DFT results

Task: estimate the HSE06 result for orthorhombic WV3 [Cmcm].
Answer: atomic volume 13.7 Å³/atom

Q: What does r2SCAN give for monoclinic SnZnIn2N4 [Pm]?
A: The atomic volume is 14.6 Å³/atom.

Q: What does r²SCAN+D3(BJ)-ATM give for tetragonal TiS2 [I41/amd]?
A: The atomic volume is 19.6 Å³/atom.
When TiS2 (C2/m) is measured, the volume is 39.12 Å³/atom (diffraction).

Task: estimate the r²SCAN+D3(BJ) result for rhombohedral Sr2SBr2 [R-3m].
Answer: atomic volume 32.5 Å³/atom

Q: What does WC give for Zr4C3P [Pm-3m]?
A: The atomic volume is 14.2 Å³/atom.

Task: estimate the PBEsol result for orthorhombic CuPt2Rh [Pmmm].
Answer: atomic volume 13.8 Å³/atom

Task: estimate the N12 result for CdZnSSe [P-4m2].
Answer: atomic volume 23.5 Å³/atom

Q: What does GAM give for orthorhombic AuAg5 [Pmmm]?
A: The atomic volume is 19.2 Å³/atom.

Q: What does rVV10 give for triclinic NSe2O [P-1]?
A: The atomic volume is 19.4 Å³/atom.

Task: estimate the MACE-MPA-0 (machine-learned potential) result for CdSnSiO5 [C2/c] (at 8 GPa).
Answer: atomic volume 11.8 Å³/atom

Task: estimate the WC result for orthorhombic ordered KNa0.5Li0.5S0.5Se0.5 [Pmm2].
Answer: atomic volume 24.9 Å³/atom

Task: estimate the LDA result for tetragonal Ga2Ca3O6 [I4/mmm] (at 6 GPa).
Answer: atomic volume 11.5 Å³/atom

Q: What does LDA give for cubic RhWTaTi [F-43m]?
A: The atomic volume is 15.1 Å³/atom.

Q: What does revPBE0 give for trigonal ordered MgSe0.5Te0.5 [P3m1] (at 3 GPa)?
A: The atomic volume is 28.4 Å³/atom.

Task: estimate the PET-OMat-S (machine-learned potential) result for orthorhombic ordered Cd0.5Hg0.5Se [Pmn21].
Answer: atomic volume 30.4 Å³/atom

Q: What does PBEsol give for Fr2WOCl5 [I4mm]?
A: The atomic volume is 30.0 Å³/atom.